DFT results

HSE predicts that NaSbTe₂ (Fdd2) has a computed band gap of 1.21 eV. Experiment gives NaSbTe2 (alloy, Fm-3m) a band gap of 0.47 eV.
HSE gives Rb₂AgInBr₆ (Fm-3m) a computed band gap of 1.26 eV.
r²SCAN gives BaBi₂O₄ (Cmme) a computed band gap of 2.74 eV.
HSE predicts that Pb₂AuI₇ (P-1) has a computed band gap of 1.41 eV.
HSE predicts that hexagonal lithium tetrahydridoborate has a computed band gap of 8.13 eV.
DD-r2SCANH with spin-orbit coupling predicts that AgGaGeSe₄ (I-4) has a computed band gap of 1.37 eV. In experiments on AgGaGeSe4 (tetragonal), the band gap is 2.27 eV.
r²SCAN predicts that Zn2H4C(CO3)2 (Cm) has a computed band gap of 4.45 eV.
r²SCAN predicts that CaBrCl (Pmn21) has a computed band gap of 5.27 eV.
r2SCAN+U predicts that KLiNiF₆ (F-43m) has a computed band gap of 2.37 eV.
r2SCAN+rVV10 predicts that LiFeP (P4/nmm) has a computed band gap of 0.00 eV.
r²SCAN predicts that trisodium trithioarsenite (P2₁3) has a computed band gap of 2.89 eV.
HSE gives AgMoO2(AsO4) (P212121) a computed band gap of 3.37 eV.